Computed values

Co9AgCu2 (space group P-1), P-1 order with 50% unlike pairs by MACE-MPA-0 (machine-learned potential) -> atomic volume 11.7 Å^3/atom
FePt6Ni (space group P4/mmm) by EAM (force field) -> atomic volume 13.9 Å^3/atom
monoclinic Ag4NiIn3 (space group P2/m), (100) biaxial strain, ε = +3% by PET-OMat-S (machine-learned potential) -> atomic volume 19.7 Å^3/atom
Ta4Re (space group I4/m), at 10 GPa by PET-OMAD-S (machine-learned potential) -> atomic volume 16.2 Å^3/atom
fct iron platinum by r²SCAN-L -> atomic volume 14.0 Å^3/atom [observed: volume = 13.80 Å³/atom (diffraction)]
BeZnHgSe3 (space group Cm) by GGA-PBEsol -> atomic volume 22.2 Å^3/atom
orthorhombic Li3ClI2 (space group Imm2) by HSE -> atomic volume 28.3 Å^3/atom
Mg2YBiO6 (space group R3) by LDA -> atomic volume 11.8 Å^3/atom